Calculated properties

Crystal & Symmetry & System & Method & Result & measured \\
\hline
Hf$_2$AlSi & Amm2, orthorhombic & - & r2SCAN meta-GGA & formation energy -0.67 eV/atom & - \\
Mg$_2$BiN & R$\bar{3}$m, rhombohedral & - & HSE06 with spin-orbit coupling & narrowing of HSE06's band gap by spin-orbit coupling 0.00 eV & - \\
orthorhombic ZnGeN$_2$ & - & - & HSE06 hybrid DFT & calculated least direct gap 3.25 eV & band gap 3.3 eV (orthorhombic) \\
Mn$_2$V$_3$O$_8$ & C2/m, monoclinic & - & HSE06 hybrid DFT & calculated least direct gap 2.60 eV; density 4.56 g/cm³; energy above competing phases 26 meV/atom & - \\
BaGaGe & P6$_3$/mmc, hexagonal & - & r2SCAN meta-GGA & calculated band gap 0.00 eV & - \\
elpasolite K$_2$LiAlF$_6$ & - & - & AFQMC on the volume (with the RPA's size correction and r²SCAN's curve) & bulk modulus by AFQMC 60 GPa; volume by AFQMC 11.92 Å³ per atom & volume 12.06 Å³/atom (diffraction) \\
CaAs$_2$O$_6$ & P$\bar{3}$1m, trigonal & - & diffusion Monte Carlo on cohesion (with LDA's fixed nodes, against r²SCAN) & correction by diffusion Monte Carlo to the cohesive energy 0.04 eV per atom & - \\
CrBrCl$_2$ & C2/m, monoclinic & - & HSE06 hybrid DFT & calculated band gap 3.33 eV & - \\
wurtzite InN & - & - & r²SCANh & calculated least direct gap 0.62 eV; calculated band gap with spin-orbit coupling 0.62 eV; density 6.93 g/cm³; energy above competing phases -91 meV/atom & band gap 0.7 eV (approximate), density 6810 kg/m³ (wurtzite, 300 K) \\
ordered Mg$_{0.5}$Cd$_{0.5}$Te & P$\bar{4}$m2, tetragonal & - & HSE06 hybrid DFT & calculated least direct gap 2.31 eV & - \\
ZrNbP & Pnma & (210) surface & r2SCAN meta-GGA & work function 3.89 eV & - \\
Rb$_2$PbS$_2$ (110) & P2$_1$/c, monoclinic & - & r2SCAN meta-GGA & surface energy 0.22 J/m2 & - \\
hexagonal Al$_4$SiC$_4$ & - & element: C & r2SCAN meta-GGA & mean screening shift of C 1s -0.40 eV & - \\
Ba2Sc2O5 & Ima2 & - & r²SCAN+rVV10 & bulk modulus 111 GPa & - \\
MgHfO$_3$ & R3c, rhombohedral & - & r²SCAN0 & magnetic moment 0.00 μB/atom & - \\
LiAlSi$_3$O$_8$ & P$\bar{1}$, triclinic & - & r2SCAN meta-GGA & volume 11.7 Å³/atom & - \\
SrPd$_2$Ge$_2$ (105) & I4/mmm, tetragonal & - & r2SCAN meta-GGA & surface energy 0.92 J/m2 & - \\
orthorhombic Sr2Ge & Pnma & - & r2SCAN meta-GGA & calculated band gap 0.67 eV & - \\
Heusler Ni$_2$MnIn & - & - & r2SCAN meta-GGA & magnetic moment 1.21 μB/atom & saturation moment per atom 1.1 μB \\
RbErS$_2$ & R$\bar{3}$m, rhombohedral & - & r²SCAN+rVV10 & formation energy -2.18 eV/atom & - \\
MgGa$_2$SnN$_4$ & I$\bar{4}$2m, tetragonal & - & r2SCAN meta-GGA & electronic permittivity by r2SCAN 5.74 & - \\
Ag$_2$PbP$_2$O$_7$ & P$\bar{1}$, triclinic & - & HSE06 hybrid DFT & calculated band gap 4.00 eV & - \\
Cd$_2$OS & I$\bar{4}$2d, tetragonal & - & r²SCAN+U & bulk modulus 81 GPa & - \\
SO$_2$ & Aea2, orthorhombic & - & r2SCAN meta-GGA & electronic permittivity by r2SCAN 2.41 & - \\
Cu$_5$O$_2$(AsO$_4$)$_2$ & P$\bar{1}$, triclinic & - & r²SCAN+U & formation energy -1.08 eV/atom & - \\
wurtzite BeO & - & - & r2SCAN meta-GGA & calculated least direct gap 8.55 eV & band gap 10.6 eV \\
CoNi6Al & P4/mmm & double counting: fixed, bands: pbesol, kelvin: 600 & PBEsol+DMFT at 600 K with a fixed double counting & magnetic ions' share of the states at the poorer edge of the gap by DMFT, taken as 0 if there is no gap or a wide band sets it 0.00 % & - \\
Sr$_2$NiRh$_2$ & Cmce, orthorhombic & - & r2SCAN meta-GGA & shear modulus 29 GPa; Young's modulus 75 GPa & - \\
Ce$_2$Rh$_4$Pt$_2$B (101) & I4/mmm, tetragonal & - & r2SCAN meta-GGA & work function 4.27 eV & - \\
Fe$_5$AlSi$_4$ (111) & P4/mmm, tetragonal & without spin polarization & r2SCAN meta-GGA & surface energy 2.53 J/m2 & - \\
CaV$_2$O$_6$ & Pbcn, orthorhombic & - & HSE06 hybrid DFT & Young's modulus in HSE06 130 GPa; shear modulus 50.4 GPa; bulk modulus in HSE06 102 GPa & CaV2O6 (C2/m): bulk modulus 49.1 GPa (powder, high-pressure synchrotron X-ray diffraction) \\
Hf3SiO8 & P-43m & - & r²SCAN0 & magnetic moment 0.00 μB/atom & - \\